First-principles data

HSE06 gives CInZr2 MAX phase a density of states within about 0.2 eV of the Fermi energy of 0.220 states/eV per atom, a shear modulus (VRH average) of 95.25 GPa, a VRH-averaged elastic modulus E of 229.3 GPa, a C11 of 276.8 GPa, a C12 of 65.98 GPa and a C13 of 59.89 GPa.
HSE12s gives CdHg2Zn2S5 (C2221) a computed smallest valence-to-conduction band gap at the same k-point of 1.589 eV.
HSE06 predicts that Sn2Ta (P6_222, No. 180) has a volume of 20 Å3/atom. In experiments on Sn2Ta (Fddd), the volume is 22.04 Å³/atom (diffraction).
PBEsol predicts that CuW3 (Immm, No. 71) (fixed TiW3 cell) has a density of states within about 0.2 eV of the Fermi energy of 0.771 states/eV per atom and an average vF of 3.679 10⁵ m/s.
r2SCANh gives wurtzite-stannite copper zinc germanium selenide a computed smallest valence-to-conduction band gap at the same k-point of 0.834 eV. As measured, Cu2ZnGeSe4 (I-4) has a band gap of 1.38 eV (powder, diffuse reflectance).
r2SCAN gives BiNb2S6 (C2/m, No. 12) a smallest first-neighbour distance of niobium of 2.392 Å and a longest Nb bond length in the first coordination shell of 2.544 Å.
PBEsol predicts that BaBrSbSr (R3m, No. 160) has a volume of 38 Å3/atom.
r2SCAN gives BeCdHgS3 (Cm, No. 8) a bulk modulus of 69 GPa.
OFR2 gives WIrNi4 (F-43m) (-1% biaxial strain in the (001) plane) a density of states within about 0.2 eV of the Fermi energy of 1.047 states/eV per atom.
PBEsol gives GaO2SbSe (P4mm, No. 99) (+0.75% biaxial strain parallel to (001)) a median energy of optical excitations of 4.199 eV, an energy relative to the unstrained structure of 1.261 meV per atom and a ⟨σ∥⟩ (tension positive) of 1.738 GPa.
LDA gives CuNiPdSi3Y3 (P-6, No. 174) (+1.2% biaxial strain parallel to (0001)) a density of states within about 0.2 eV of the Fermi energy of 0.335 states/eV per atom.
PBEsol gives Li2MgNi3H9 (P-3m1) (+3% biaxial strain in the (0001) plane, other dimensions held) a density of states within about 0.4 eV of the Fermi energy of 0.143 states/eV per atom, an energy relative to the unstrained structure of 8.260 meV per atom and a ⟨σ∥⟩ (tension positive) of 6.440 GPa.
r2SCAN predicts that ZrTiNi2Si2 (R3m) (on the lattice of ZrTiPt2Si2) has a shear modulus (VRH average) of 61.17 GPa, a VRH-averaged elastic modulus E of 143.1 GPa, a C11 of 158.1 GPa, a C12 of 28.81 GPa and a C13 of 31.72 GPa.
HSE06 gives OPbSc3 (Pm-3m, No. 221) a density of states within about 0.2 eV of the Fermi energy of 0.872 states/eV per atom.
PBEsol gives Au2In2Sb (P-3m1, No. 164) (+2% (0001) biaxial strain, out-of-plane dimension fixed) (remark: doubtful) a density of states within about 0.2 eV of the Fermi energy of 0.414 states/eV per atom.
PBEsol gives Cu3IrY2 (R-3m, No. 166) an E_form of -0.4 eV atom⁻¹.